{"compound": "MnCu3", "space_group": "Cmmm", "system": "+1.5% [010] uniaxial strain", "method": "PBE", "remark": "not the ground state", "magnetization M [μB per atom]": 0.91}
{"compound": "MoFe", "space_group": "Cmmm", "method": "PBE", "magnetization M [μB per atom]": 0.00}
{"compound": "CuSnO3", "space_group": "R-3", "method": "LDA", "magnetization M [μB per atom]": 0.20}
{"compound": "FeO", "space_group": "I-4m2", "system": "at 6 GPa", "method": "MS2", "magnetization M [μB per atom]": 0.00}
{"compound": "MnFeCo6", "space_group": "P4/mmm", "system": "+1.6% biaxial strain in the (110) plane", "method": "PBE", "remark": "doubtful", "magnetization M [μB per atom]": 0.95}
{"compound": "Y2CoTiO6", "space_group": "P2_1/c", "method": "r²SCAN", "magnetization M [μB per atom]": 0.00}
{"compound": "MnRhSi", "space_group": "Pnma", "method": "PBEsol", "magnetization M [μB per atom]": 1.11}
{"compound": "EuRu2GaAs", "space_group": "I4mm", "system": "+1.5% biaxial strain in the (001) plane", "method": "PBE", "magnetization M [μB per atom]": 1.37}
{"compound": "EuClBr", "space_group": "Pnma", "method": "PBE+U", "magnetization M [μB per atom]": 2.33}
{"compound": "PtIrAgCu", "space_group": "P3m1", "method": "PBE", "remark": "doubtful", "magnetization M [μB per atom]": 0.11}
{"compound": "NiFe", "space_group": "Pm-3m", "method": "RPBE", "magnetization M [μB per atom]": 1.79, "expt.": "NiFe (alloy, Fm-3m): saturation moment per atom 1.64 μB (magnetic induction)"}
{"compound": "Sr3CoSb2O9", "space_group": "Immm", "method": "r²SCAN", "magnetization M [μB per atom]": 0.00}
{"compound": "L12 CuNi3", "method": "revPBE", "magnetization M [μB per atom]": 0.39}
{"compound": "Mn2AlB2 MAB phase", "system": "+1% [100] uniaxial strain", "method": "WC", "magnetization M [μB per atom]": 0.14}
{"compound": "Cu2CdSnO4", "space_group": "P-3m1", "system": "at p = 5 GPa", "method": "r²SCAN", "magnetization M [μB per atom]": 0.07}
{"compound": "Cr2SeTe", "space_group": "P4mm", "system": "+0.8% [100] uniaxial strain", "method": "LDA", "magnetization M [μB per atom]": 0.15}
{"compound": "Ca2NiIn2O6", "space_group": "I4/mmm", "method": "r²SCAN", "magnetization M [μB per atom]": 0.12}
{"compound": "MnZnTe2", "space_group": "Cm", "system": "ε_biax = -0.75% in the (010) plane", "method": "LDA", "magnetization M [μB per atom]": 0.00}
{"compound": "ScLaBiFeO6", "space_group": "R3", "method": "HSE06", "magnetization M [μB per atom]": 0.50}
{"compound": "Mn3PtO", "space_group": "P-4m2", "system": "-0.8% [110] uniaxial strain", "method": "r²SCAN", "magnetization M [μB per atom]": 0.00}
{"compound": "A15 V3Ga", "space_group": "Pm-3n", "method": "PBE", "remark": "doubtful", "magnetization M [μB per atom]": 0.17}
{"compound": "B2 TiAu", "space_group": "Pm-3m", "method": "PW91", "magnetization M [μB per atom]": 0.43}
{"compound": "calcite-type VBO3", "system": "ε_biax = +0.5% in the (0001) plane", "method": "SCAN", "magnetization M [μB per atom]": 0.40, "expt.": "unstrained VBO3 (R-3c): net moment 0.362 μB/atom (from static magnetisation)"}
{"compound": "Sr3NiIrO6", "space_group": "R-3c", "method": "PBE+U", "magnetization M [μB per atom]": 0.23}
{"compound": "CuF2", "space_group": "Pbca", "system": "-1% [100] uniaxial strain", "method": "rVV10", "magnetization M [μB per atom]": 0.00}
{"compound": "CoNi3Cu8", "space_group": "Pm-3m", "method": "AM05", "magnetization M [μB per atom]": 0.11}
{"compound": "Fe2ScIn3S8", "space_group": "R-3m", "system": "ε_biax = -0.75% in the (0001) plane", "method": "PW91", "magnetization M [μB per atom]": 0.57}
{"compound": "Ag2CrOF4", "space_group": "Cmc21", "method": "PBE+U", "magnetization M [μB per atom]": 0.25}
{"compound": "Bi2RuAlO6", "space_group": "Fm-3m", "system": "at p = 2 GPa", "method": "LDA", "remark": "doubtful", "magnetization M [μB per atom]": 0.00}
{"compound": "Bi2IrCoO6", "space_group": "P4mm", "method": "rev-vdW-DF2", "magnetization M [μB per atom]": 0.17}
{"compound": "AuFeZr2F11", "space_group": "C2/m", "method": "PBE+U", "magnetization M [μB per atom]": 0.27}
{"compound": "MnNiP2S6", "space_group": "C2", "method": "rev-vdW-DF2", "magnetization M [μB per atom]": 0.30}